crystal & space group & case & method & remark & result & experiment \\
\hline
B2 FeCo & - & - & revPBE & - & magnetization M 2.26 μ_B/atom & saturation moment per atom = 2.35 μB (CsCl type (B2), atomically ordered) \\
tetragonal PtH$_4$ & I4$_1$md, #109 & - & PBEsol & - & lowest optical-branch frequency at the BZ center (negative for an imaginary mode) 120.8 cm^-1 & - \\
orthorhombic Ta$_2$O$_5$ & Pmm2, #25 & applied [001]–[100] shear of +2.25% & optB88-vdW & - & electron band mass 0.57 m₀ & - \\
galena (PbS) & - & 2 GPa & PBE & - & atomic volume 26.1 A^3/atom & PbS (Fm-3m) at ambient pressure: volume = 25.98 Å³/atom (200 K, diffraction) \\
rhombohedral MgAg$_2$C$_2$O$_6$ & R$\bar{3}$, #148 & in the unit cell of Na$_2$MgC$_2$O$_6$ & PBEsol & without LO-TO splitting & top zone-centre optical mode 1409 cm^-1 & - \\
Pd3PtSe4S4 & P-1 & -1.5% biaxial strain in the (001) plane & PBEsol & doubtful & elastic strain energy 2.171 meV per atom & - \\
Sn4S7Se & R3m & +1.5% uniaxial strain along [1-100], other dimensions held & PBE & - & calculated VBM–CBM gap 0.95 eV & - \\
tetragonal NiTi$_2$ & I4/mcm, #140 & - & LDA & - & near-Fermi-level density of states (DOS, window half-width ≈ 0.2 eV) 1.436 states/eV per atom & - \\
Cu2BiSbS4 & P21/m & +1.2% uniaxial strain along [010] & PBE & - & atomic volume 22.0 A^3/atom & - \\
trigonal Co$_2$RuSi$_6$ & P$\bar{3}$m1, #164 & 20 GPa & LDA & - & near-Fermi-level density of states (DOS, window half-width ≈ 0.2 eV) 0.312 states/eV per atom & - \\
orthorhombic ZrHfO$_4$ & Cmmm, #65 & +2% uniaxial strain parallel to [001] & PET-OMAD-S+D3(BJ) (machine-learned potential) & - & elastic strain energy 5.295 meV per atom; uniaxial normal stress (compression negative) 6.892 GPa & - \\
tetragonal IrSr$_2$O$_4$ & I4/mmm, #139 & - & PBE & - & near-Fermi-level density of states (DOS, window half-width ≈ 0.2 eV) 0.519 states/eV per atom & - \\